First-principles data

With r2SCANh, we obtain for GdSi (space group Pnma) an E_f of -0.8 eV per atom.
With rVV10, we obtain for Cs2ZnGe3Te8 (space group P212121) an average volume per atom of 37 Å³/atom. As measured, Cs2ZnGe3Te8 (P212121) has a volume of 35.86 Å³/atom (293 K, diffraction).
With LC-ωPBE, we obtain for zinc-blende GaSb (space group F-43m) (at the r2SCAN+rVV10 geometry) a calculated Eg^dir of 4.98 eV. Experimentally, GaSb (F-43m) has a band gap of 0.72 eV (sphalerite, at Γ).
With revPBE+D3, we obtain for orthorhombic CaAl2Si2O7(OH)2·H2O (space group Cmcm) a unit-cell parameter a of 5.838 Å, a b of 8.837 Å and a c lattice constant of 13.188 Å. Experiment gives it a = 5.85, b = 8.79, c = 13.122 Å (295 K, diffraction, on the paper's own axes).
Calculations on NaCl-type NaI with r2SCAN yield an energy of cohesion of 2.65 eV per atom. In the lab, it shows a cohesive energy of 120.8 kcal/mol, or 2.619 eV per atom (298 K).
With revPBE+D3, we obtain for ceria (CeO2) (remark: without LO-TO splitting) a highest-frequency Γ mode without LO–TO splitting of 430 1/cm. Experiment gives it a highest zone-centre phonon of 465 cm⁻¹ (fluorite).
With PBE, we obtain for monoclinic CdSiO3 an E_f of -2.1 eV per atom. Measurements on it find a formation enthalpy of -1189 kJ/mol, or -2.465 eV/atom (monoclinic, 298 K).
Calculations on tetragonal BiOCl with vdW-DF3-opt2 yield an E_f of -1.5 eV per atom. As measured, it has a formation enthalpy of -365.3 kJ/mol (E0_1 type, 298 K).
With r2SCAN+D4, we obtain for α-Bi2O3 (space group P21/c) a unit-cell parameter a of 5.861 Å, a b of 8.125 Å, a c lattice constant of 7.471 Å and a crystallographic angle β of 112.83 deg. Experimentally, it has a = 5.849, b = 8.166, c = 7.51 Å (monoclinic alpha, P21/c setting, on the paper's own axes).
Calculations on zircon-type LuPO4 (space group I4_1/amd) with revPBE yield a calculated band gap of 5.8 eV. Measurements on it find a band gap of 8.3 eV.
With B3LYP, we obtain for D022 VPt3 a spin moment of vanadium of 1.90 Bohr magnetons and a spin moment of platinum of 0.27 Bohr magnetons. In experiments on VPt3 (phase not stated), the ordered moment is 1 μB (for V, 1.7 K, atomically ordered).
Calculations on monoclinic Eu2O2(SO4) (space group C2/c) with r2SCAN0 yield a ΘD of 413 K. Measurements on it find a Debye temperature of 360 K (powder, calorimetric, common value for Y, La, Eu compounds, ±50 K).